Crystal, Symmetry, Case, measured, Theory, Remark, Result
2H-WS2, -, +0.75% equibiaxial strain in (0001), unstrained WS2 (P63/mmc): volume 17.68 Å³/atom (diffraction), vdW-DF3-opt2, -, volume 18 Å³ per atom
trigonal AuPdSb2, P-3m1, -, -, r²SCAN, -, phonon contribution to the basal-plane electrical resistivity at 300 K 16.13 μΩ·cm; c-axis resistivity due to electron-phonon scattering at 300 K 23.71 μΩ·cm; EPC constant λ 0.604; electronic MFP λe (T = 300 K) 7.114 nm
trigonal V2W2SSe7, P3m1, keeping the W2Mo2SSe7 lattice, -, rVV10, -, density of states N(E) averaged over approximately EF ± 0.4 eV 0.282 states/eV per atom; degree of spin polarisation around EF -27.82 %; maximum site-projected spin moment 0.933 Bohr magnetons
hexagonal Mn2N, P6_3/mmc, P = 2 GPa, -, HISS, without LO-TO splitting, ω_max(Γ) 667 cm^-1